DFT results

| Crystal | Space group | Method | Volume [Å³/atom] | lab value |
|---|---|---|---|---|
| trigonal AlInO₆W | P312 | r²SCAN-L | 11 | - |
| monoclinic zirconium(IV) molybdate (ZrMo₂O₈) | C2/m | HSE06+D3(BJ) | 15 | ZrMo2O8 (C2/c): volume 13.00 Å³/atom (diffraction) |
| guanajuatite (bismuth triselenide) | - | r²SCAN+D3(BJ) | 28 | volume 28.11 Å³/atom (diffraction) |
| monoclinic HfMoS₈Sn₂ | C2/m | PET-OMat-S (machine-learned potential) | 24 | - |